First-principles data

Compound  Space group  Case  Method  Remark  Result  experiment
trigonal Mg₂Pd₃Sb  P3̄m1  +2.4% biaxial strain in the (0001) plane  HSEsol  -  atomic volume 16.6 Å³/atom  -
monoclinic Al₂As₂In₂PSb  Pm  -  HSE06  -  computed energy band gap 1.29 eV  -
KLiGeCl6  F-43m  -  PET-OMat-S (machine-learned potential)  without LO-TO splitting  highest Γ-point phonon frequency 304 1/cm  -
tetragonal Cd₂GeTe₄  I4̄  on the lattice of Hg2GeTe4  HSE06  -  computed energy band gap 1.32 eV  -
CsNa2ScCl6  R3  -  r2SCAN  -  E_form -2.28 eV/atom  -
cubic Fe₄MgZr  F4̄3m  -  r2SCAN  without LO-TO splitting  highest Γ-point phonon frequency 304 1/cm  -
rhombohedral Al₄CdP₄Se  R3m  -  r2SCAN  -  E_form -0.72 eV/atom  -
CsRb3Pb4Br12  Pm  -  r2SCAN  -  atomic volume 36.7 Å³/atom  -
rhombohedral SSc₂Si  R3̄m  -  PBEsol  -  atomic volume 18.3 Å³/atom  -
orthorhombic AsAuCsRb  Ama2  -  PBEsol  -  reciprocal of the direction-averaged inverse hole effective mass 1.584 m_e; arithmetic mean of the Voigt and Reuss shear moduli 6.72 GPa; Young's modulus (Voigt–Reuss–Hill average) 18.00 GPa; frequency of the highest optical mode at Γ in the computed cell 207.5 1/cm; polycrystalline Poisson's ratio ν (Hill average) 0.338; polycrystalline P-wave velocity 2.131 km s⁻¹  -
Pd2LiCd5  Cmmm  -  PET-OMat-S (machine-learned potential)  -  E_form -0.30 eV/atom  -
orthorhombic B₂LiMg₂N₄Na  C222  -  RPA@r²SCAN  -  E_form -0.92 eV/atom  -
rhombohedral AlGa₂N₅Y₂  R3̄m  -  PBEsol  -  E_form -0.91 eV/atom  -
tetragonal MoNNb  P4/nmm  -2% biaxial strain in the (001) plane  PBEsol  -  computed energy band gap 0.00 eV  -
orthorhombic Co₂Mo  Immm  +3% biaxial strain in the (001) plane  BLYP  -  net spin moment 0.44 Bohr magnetons per atom  -
1T-titanium disulfide  P3̄m1  +2% uniaxial strain along [11-20]  HSE06+D3(BJ)  -  computed energy band gap 0.37 eV  unstrained TiS2 (P-3m1): band gap 0.2 eV (approximate, degenerate semiconductor)
tetragonal zirconia  -  -  sX-LDA  -  computed energy band gap 5.59 eV  band gap 5.8 eV (tetragonal)
HfSn2  I4/mmm  on the lattice of NbSn2  PBEsol  -  bulk resistivity × MFP, basal plane 8.976 10⁻¹⁶ Ω m²; (ρλ)_c 8.992 10⁻¹⁶ Ω m²  -
Cr3Si-type Nb₃Sb  -  at 2 GPa  PBEsol  -  polycrystalline Poisson's ratio ν (Hill average) 0.294; polycrystalline P-wave velocity 5.867 km s⁻¹; polycrystalline transverse sound velocity 3.168 km s⁻¹; Debye temperature from elastic constants 403.6 K  Nb3Sb (Pm-3n) at ambient pressure: Debye temperature 345 K (by calorimetry)
rhombohedral MgTe (magnesium telluride)  R3m  -  PBEsol  without LO-TO splitting  highest Γ-point phonon frequency 274 1/cm  -
hexagonal BP (boron phosphide)  P6̄m2  -2% uniaxial strain along [1-100]  r²SCAN+rVV10  -  length of lattice vector a 3.159 Å; unit-cell edge length c 7.382 Å; D_calc 2.148 g/cm3; nearest-neighbor distance averaged over all atoms 1.824 Å; min. P–1NN distance 1.824 Å; maximum distance from P to its first-shell neighbors 1.841 Å  unstrained BP (sphalerite, F-43m): density 2.97 g/cm³ (theoretical (X-ray) density)
rhombohedral CdIn₄P₄S  R3m  -  r2SCAN  -  length of lattice vector a 4.172 Å; unit-cell edge length c 51.19 Å; D_calc 4.697 g/cm3; nearest-neighbor distance averaged over all atoms 2.534 Å  -
TaNi  P4/nmm  -  AM05  -  E_form -0.25 eV/atom  -
cubic CuTe₄Zn₃  P4̄3m  -1% biaxial strain in the (110) plane  MACE-MPA-0 (machine-learned potential)  -  atomic volume 29.0 Å³/atom  -
L12 CrPd₃  Pm3̄m  -  PBEsol+SOC  not the ground state  electronic DOS in a window of about ±0.2 eV centered on the Fermi energy 1.498 states/eV per atom; largest local magnetic moment (spin contribution) 2.842 Bohr magnetons; largest absolute orbital contribution to an atom's magnetic moment 0.034 Bohr magnetons  -
tetragonal AgPd₃Ti₂  P4mm  -  BEEF-vdW  -  atomic volume 16.3 Å³/atom  -
Si7C  Pmm2  -1.6% uniaxial strain along [100]  r2SCAN  -  maximum distance from Si to its first-shell neighbors 2.402 Å; average transverse strain 0.275 %  -
ZnAg5  P4/mmm  -  r2SCAN  -  E_form -0.01 eV/atom  -
trigonal La₃STe₂  P3̄m1  at 2 GPa  PBEsol  -  electronic DOS in a window of about ±0.2 eV centered on the Fermi energy 0.652 states/eV per atom; ab-plane unscreened plasma frequency 3.772 eV; direction-averaged ρλ 17.08 10⁻¹⁶ Ω m²; bulk resistivity × MFP, basal plane 18.27 10⁻¹⁶ Ω m²; (ρλ)_c 15.11 10⁻¹⁶ Ω m²  -
PbSc2RuO6  R3  -  r2SCAN  -  wavenumber of the lowest-lying optical phonon at the Brillouin zone centre (negative if imaginary) -581.3 1/cm  -
tellurobismuthite (bismuth telluride)  -  -  HSE06+D3  -  computed energy band gap 0.86 eV  band gap 0.13 eV (tetradymite-type, 300 K)
A15 vanadium-gallium  -  +1.8% shear strain between [110] and [001]  HSE06  doubtful: the cells may differ in a second way, such as a distortion that only some of them made, so their differences needn't come from the stated change; without LO-TO splitting  highest Γ-point phonon frequency 270 1/cm  -